First-principles data

| Formula | Symmetry | System | experiment | Theory | Remark | Result |
|---|---|---|---|---|---|---|
| HfZrVS₆ | R3 | on the lattice of HfZrVSe6 | - | rev-vdW-DF2 | - | average nearest-neighbor distance 2.466 Å; ⟨d⟩ from the S site to its 3 NNs 2.524 Å |
| GdSn3 | P4/mmm | -1.5% uniaxial strain along [110] | unstrained GdSn3 (Pm-3m): volume 25.46 Å³/atom (diffraction) | DFT (r2SCAN) | - | mean atomic volume 26 Å³/atom |
| K₂Li₂SrP₂ | R3̄m | - | - | DFT (PBEsol) | - | mean atomic volume 29 Å³/atom |
| SiO₂ | Cc | - | SiO2 (amorphous): electron mass 0.5 m_e (film, tunnelling effective mass, thermally grown thin oxide, Fowler-Nordheim tunnelling) | DFT (PBEsol) | - | electron band mass 0.56 m_e |
| Ca₄P₂ClI | R3̄m | - | - | hybrid DFT (HSE06) | - | computed minimum direct energy gap 2.720 eV |
| Y₂Ir₆Al₃B | P6̄m2 | - | - | DFT (PBEsol) | - | E_f -0.7 eV per atom |
| Sr₂OsRhO₆ | R3̄ | - | - | CHGNet 0.3.0 (machine-learned potential) | - | mean atomic volume 13 Å³/atom |
| Ru₄Ni₅ | I4/m | on the lattice of Fe4Ni5 | - | DFT (r2SCAN) | - | D(E) averaged from about 0.2 eV below to about 0.2 eV above E_F 1.579 states/eV per atom |
| SrSbAsO₆ | P3̄1c | - | - | DFT (PBEsol) | - | aggregate compressional wave velocity V_P 5.901 km s⁻¹; transverse elastic wave velocity in the polycrystal 3.221 km s⁻¹; Θ_D (elastic) 448.6 K |
| Sn₂CrTe₂F₂ | P4̄m2 | +1.5% biaxial strain in the (001) plane | - | DFT (r2SCAN) | not the ground state | strain perpendicular to the (001) plane -1.689 % |
| Pb₃CdSe₄ | I4/mmm | I4/mmm order | - | hybrid DFT (HSE06) | - | D(E) averaged from about 0.4 eV below to about 0.4 eV above E_F 0.025 states/eV per atom |
| ZnHg₃P₈ | C2/m | +1.5% biaxial strain in the (100) plane, other dimensions held | - | r²SCAN+D3(BJ) | doubtful: a control may not isolate what it is meant to, or may not be quite as described | D(E) averaged from about 0.4 eV below to about 0.4 eV above E_F 0.160 states/eV per atom; total energy per atom referenced to zero strain 3.343 meV per atom; ⟨σ_∥⟩ (tension positive) 1.767 GPa |
| TaMo2S5Te | P3m1 | - | - | rev-vdW-DF2 | - | E_f -0.9 eV per atom |
| BiAt₃ | R3̄ | - | - | vdW-DF2 | - | lowest zone-center optical phonon frequency (negative if imaginary) 24.25 1/cm |
| HfTaW2C4 | C2/m | -0.8% biaxial strain in the (001) plane | - | OFR2 | - | mean atomic volume 11 Å³/atom |
| Zn₃SeTe₂ | I4̄m2 | - | - | DFT (PBEsol) | - | directionally averaged hole effective mass (harmonic mean) 0.189 m_e; Voigt–Reuss–Hill shear modulus 25.15 GPa; Hill-averaged Young's modulus 65.41 GPa; C11 95.13 GPa; C12 26.18 GPa |
| LaNi₂In | R3̄m | - | - | DFT (PBEsol) | - | mean atomic volume 19 Å³/atom |
| HgZn₄S₂Se₃ | R3m | -0.8% biaxial strain in the (10-10) plane | - | SevenNet-l3i5 (machine-learned potential) | - | mean atomic volume 23 Å³/atom |
| CaLaAu₂Pb₂ | P3̄m1 | - | - | MACE-MPA-0 (machine-learned potential) | - | lowest zone-center optical phonon frequency (negative if imaginary) -43.72 1/cm |
| hexagonal PtSn | - | - | - | DFT (r2SCAN) | - | C13 93.09 GPa; C33 301.2 GPa; C44 63.15 GPa; ν (Hill average) 0.350; aggregate compressional wave velocity V_P 4.049 km s⁻¹; transverse elastic wave velocity in the polycrystal 1.946 km s⁻¹ |
| Fr₂PtH₄ | I4/mmm | - | - | DFT (PBEsol) | - | mean atomic volume 24 Å³/atom |
| RuCo2Pt4Ni | P2/m | - | - | DFT (PBEsol) | - | mean atomic volume 13 Å³/atom |
| GeSi₆C | Amm2 | -0.75% uniaxial strain along [001] | - | DFT (PBEsol) | - | mean atomic volume 18 Å³/atom |
| K₂AgMnBr₆ | C2/m | spins ferromagnetic | - | DFT (r2SCAN) | - | computed energy gap 0.0 eV |
| LiNbO3-type ZnGeO3 | R3c | -0.8% biaxial strain in the (11-20) plane | - | rigid-ion Morse (force field) | - | mean atomic volume 9 Å³/atom |
| Mg₃Nb₂Se₈ | C2/m | - | - | SCAN0 | - | computed minimum direct energy gap 3.093 eV |
| Cs₂CdZnF₆ | Fm3̄m | - | - | DFT (PBEsol) | - | ν (Hill average) 0.308; aggregate compressional wave velocity V_P 4.423 km s⁻¹; transverse elastic wave velocity in the polycrystal 2.331 km s⁻¹; Θ_D (elastic) 307.0 K |
| Cd₄STe₃ | R3m | on the lattice of Hg4STe3 | - | DFT (r2SCAN) | - | average nearest-neighbor distance 2.739 Å; ⟨d⟩ from the Cd site to its 4 NNs 2.786 Å |
| Ti₄Rh₄AsP₃ | P4̄3m | - | - | SOGGA | - | median optical transition energy 3.414 eV |
| VOBr₂ | Immm | spins alternating (110) planes | - | r²SCAN+D3(BJ) | - | mean atomic volume 21 Å³/atom |
| TiMoGe₂Si₂ | F222 | - | - | DFT (PBEsol) | - | K_0 164 GPa |
| Ge₂H₁₂Al₂N₂ | P2₁/c | - | - | HISS | - | computed energy gap 4.9 eV |